Simulation summary

[a mean-field microkinetic model on optB88-vdW//rev-vdW-DF2 (worse than guessing on published processes)] thermal ALD of Ru on Ru(0001) from Ru(acac)3, then HCOOH, doses: 10 Pa for 2 s then 100 Pa for 10 s, with 5 s purges, acac: acetylacetonate (remark: this model missed its lab check; the model has no sink for the precursor's carbon, so any that stays limits growth; no growth of Ru, with solid C favoured; that may be false, as this functional puts deposition too far uphill): net Ru growth per cycle (100 °C) = 0.00 atoms/nm², net Ru growth per cycle (200 °C) = 0.00 atoms/nm²
[rev-vdW-DF2//r2SCAN+rVV10] (0001) surface of β-Si3N4 with 6.0 OH and 6.0 NH groups per square nanometre, reaction O-[C3H9Si]* + Ru(EtCp)2 → O-Ru(EtCp)* + [C3H9Si]EtCp (Ru(EtCp)2 = bis(ethylcyclopentadienyl)ruthenium) at a full inhibitor layer of (dimethylamino)trimethylsilane (bound by SiMe3(NMe2) + H* → SiC3H9* + C2H7N; 2.0 per nm²), less one molecule per cell,, simulation cell cross-section 1.50 nm² (remark: not checked against measurements; from a constrained structure, not a true saddle; the slab has a lower form): transition-state energy (relative to the separated reactants) = 4.72 eV, activation barrier (from the adsorbed state) = 5.70 eV
[optB88-vdW//rev-vdW-DF2] the reaction SiCl2F* → SiCl2* + F* on Ni-terminated δ-Ni2Si(100) (axes b < a < c) (remark: the same calculation in rev-vdW-DF2 missed its lab check): activation barrier from the adsorbed reactant = 1.16 eV
[CCSD(T)//ωB97X-D3(BJ)] gaseous AlH3(thf), name: trihydrido(tetrahydrofuran)aluminium (remark: not checked against measurements; the ion is at best metastable; a dipole-bound anion wouldn't show in this basis): adiabatic electron affinity (the anion is in loosely held pieces) = -0.45 eV
[rev-vdW-DF2] Cu in place of one Nb atom 2.2 Å below the Nb(110) surface (remark: this method missed its lab check on pure metals): substitution energy (Cu taken from solid Cu, Nb returned to solid Nb) = 0.76 eV, segregation energy (from the like site 4.6 Å deep, negative if this site is favored) = 0.38 eV
[r2SCAN-D4//ωB97X-D3(BJ)] gas-phase reaction NH3 + cyclo[CH2SiH2CH2SiH2] → CH3SiH2CH2SiH2NH2, second reactant: a molecular model of a carbosilane ring of two Si; surface modeled: a low-k organosilicate (remark: not checked against measurements): activation enthalpy at 298 K (from separated reactants, singlet path) = 122.7 kJ/mol
[r2SCAN+rVV10] Si(nPr)Cl3 adsorbed on amorphous SiO2 with 4.1 Si-CH3 per nm², adsorbed without dissociation, 0.69/nm² (remark: one small patch, and a learned potential made the glass): net Bader charge on the adsorbate = 0.00 e, vacuum level shift on adsorption = 0.46 eV
[RPBE on r2SCAN+rVV10 geometries] short-circuited thin-film capacitor of (001)-oriented P4mm PbTiO3 contacted by the MoO2 planes of two SrMoO3(001) electrodes, abrupt interfaces, cubic-phase perovskite SrMoO3 strained to match a single-domain, PbO-terminated film of 17 cation planes (remark: the same calculation in HSE06 missed its lab check; sensitive to the k-mesh; carriers spilled into the film in r2SCAN+rVV10, so barriers and fields reflect a pinned band edge, not the interface): electron barrier (interface that the polarization points away from) = 0.27 eV, electron barrier (interface that the polarization points toward) = -0.59 eV, hole barrier (interface that the polarization points away from) = 1.46 eV, hole barrier (interface that the polarization points toward) = 2.31 eV
[r2SCAN + T-matrix and Boltzmann transport] diamond cubic Si (Fd-3m), H on Si's site, charge +1, H relaxed off the site, like an interstitial beside a vacancy, no free-carrier scattering, 1e20 defects/cm³ (remark: this method missed its lab check on dopants that give free carriers; rough, as an atom is too loosely held to be harmonic): mean phonon-defect scattering rate (1 THz) = 2.1 ns⁻¹, mean phonon-defect scattering rate (1.5 THz) = 28 ns⁻¹, mean phonon-defect scattering rate (2 THz) = 620 ns⁻¹, mean phonon-defect scattering rate (3 THz) = 140 ns⁻¹, mean phonon-defect scattering rate (4 THz) = 130 ns⁻¹, mean phonon-defect scattering rate (6 THz) = 140 ns⁻¹
[rev-vdW-DF2] orthorhombic WF6 (remark: has imaginary modes): volume = 15.2 Å³/atom; vs measured: volume 14.36 Å³/atom (diffraction)
[DFT-r2SCAN] wurtzite AlN with Ga on 66.7% of the cation sites, stress-free, one quasi-random Ga32Al16N48 cell (remark: the same calculation in r2SCAN+rVV10 missed its lab check): electromechanical coupling kt² = 2.3 %
[transition-state theory on PBEsol with r2SCAN+rVV10's prefactor] single Mo adatom at a type-A step edge (square microfacet) of Cu(111) (remark: the same calculation in r2SCAN+rVV10 missed its lab check on barriers; the adatom is metastable, as it's lower once it enters or rearranges the surface): rate per path of hopping along the step's foot (25 °C) = 7.1e+06 s⁻¹, rate per path of hopping along the step's foot (100 °C) = 9.2e+07 s⁻¹, rate per path of hopping along the step's foot (250 °C) = 1.7e+09 s⁻¹, rate per path of hopping along the step's foot (400 °C) = 8.7e+09 s⁻¹
[DFT-HSE06] CaPb intermetallic (P4/mmm, tetragonal), geometry optimized at the r²SCAN level (remark: the lattice has imaginary phonons at 295 K in one or more functionals): product ρλ of resistivity and mean free path (constant mean free path, along a) = 10.9 ×10⁻¹⁶ Ω m², product ρλ of resistivity and mean free path (constant mean free path, along c) = 38.6 ×10⁻¹⁶ Ω m², product ρλ of resistivity and mean free path (constant mean free path, from the conductivity's mean over directions) = 14.4 ×10⁻¹⁶ Ω m²
[r2SCAN on r2SCAN+rVV10 geometries] hydroxylated monoclinic ZrO2(001) surface (7.5 bridging OH/nm²): electronic dielectric constant (in the middle of a thin slab, along its normal) = 4.6
[scalar-relativistic r2SCAN] an isolated pair of neutral Li and Fe atoms, lowest electronic state found, spin-unrestricted: expectation value of S² (0.3 Å apart) = 0.75, expectation value of S² (0.35 Å apart) = 0.75, expectation value of S² (0.4 Å apart) = 0.75, expectation value of S² (0.45 Å apart) = 0.75, expectation value of S² (0.5 Å apart) = 0.75, expectation value of S² (0.6 Å apart) = 0.75
[one-shot HSE06 on r2SCAN+rVV10 orbitals and geometries] free-standing (112) slab of tetragonal (P42/nmc) HfO2 with 8 cation layers, indexed using lattice constants 3.6 × 3.6 × 5.2 Å, double-sided O adsorption as peroxo species, +3 O per face per lateral cell of 36 Å² (remark: not checked against measurements; it may have no barrier to the lower form; only metastable; the k-mesh can miss a band edge): ionisation energy (mean of both faces) = 8.18 eV, electron affinity (mean of both faces) = 3.49 eV, calculated band gap (counting any surface states) = 4.70 eV